Within r2SCAN, LiY6In5 (No. 65) is found to have an atomic volume of 26.3 Å³/atom.

Within r2SCAN, Ti4GaAl5 (No. 83) is found to have an atomic volume of 15.8 Å³/atom.

Within r2SCAN+rVV10, CsRb2Sb2Cl9 (No. 164) is found to have an atomic volume of 31.1 Å³/atom.

Au6AlGe (No. 139) was studied in r2SCAN, where its atomic volume equals 17.6 Å³/atom.

Within r2SCAN, TiMoSi4 (C2/m) is found to have an atomic volume of 13.7 Å³/atom.

Within r2SCAN+U, K2BaPuBr8 (No. 10) is found to have an atomic volume of 40.5 Å³/atom.

C10H12N2 (No. 14) was studied in r2SCAN+rVV10, where its atomic volume equals 8.3 Å³/atom. In experiments on C10H12N2 (P21/c), the volume is 9.28 Å³/atom (298 K, diffraction).

Sr2CuAu4Ge3 (No. 115) was studied in r2SCAN, where its atomic volume equals 21.0 Å³/atom.

Within r2SCAN, LiBiIn2O6 (R3) is found to have an atomic volume of 12.6 Å³/atom.

Within r2SCAN+rVV10, Al2SnSe4 (No. 87) is found to have an atomic volume of 26.3 Å³/atom.

Na3PuI6 (No. 5) was studied in r2SCAN+U, where its atomic volume equals 40.2 Å³/atom.

Within r2SCAN+rVV10, Na2AuInI6 (No. 146) is found to have an atomic volume of 35.9 Å³/atom.

Within r2SCAN, Hf4Co4Ge7 (No. 139) is found to have an atomic volume of 14.8 Å³/atom.

Ba(BF4)2 (No. 12) was studied in r2SCAN, where its atomic volume equals 12.6 Å³/atom. In the lab, it shows a volume of 12.61 Å³/atom (200 K, diffraction).

Y4GeSb2As (No. 10) was studied in r2SCAN+rVV10, where its atomic volume equals 27.1 Å³/atom.

Cs2SiOS2 (No. 2) was studied in r2SCAN+rVV10, where its atomic volume equals 29.9 Å³/atom.

Mn3V3Se8 (No. 166) was studied in r2SCAN, where its atomic volume equals 21.9 Å³/atom.

SrCaCuO3 (C2/m) was studied in r2SCAN+U, where its atomic volume equals 13.4 Å³/atom.

LaNi2Cu2 (No. 139) was studied in r2SCAN, where its atomic volume equals 15.9 Å³/atom.

CsIn2PuCl6 (No. 1) was studied in r2SCAN+rVV10, where its atomic volume equals 32.3 Å³/atom.

Within r2SCAN, Mg5Pd6Sb (No. 65) is found to have an atomic volume of 16.2 Å³/atom.

Within r2SCAN+rVV10, Hf2PSe2 (R-3m) is found to have an atomic volume of 21.9 Å³/atom.

Within r2SCAN+rVV10, Rb3LiPa2S6 (No. 12) is found to have an atomic volume of 27.7 Å³/atom.

C10H20N4O6 (No. 14) was studied in r2SCAN+rVV10, where its atomic volume equals 8.1 Å³/atom. Experimentally, it has a volume of 8.90 Å³/atom (296 K, diffraction).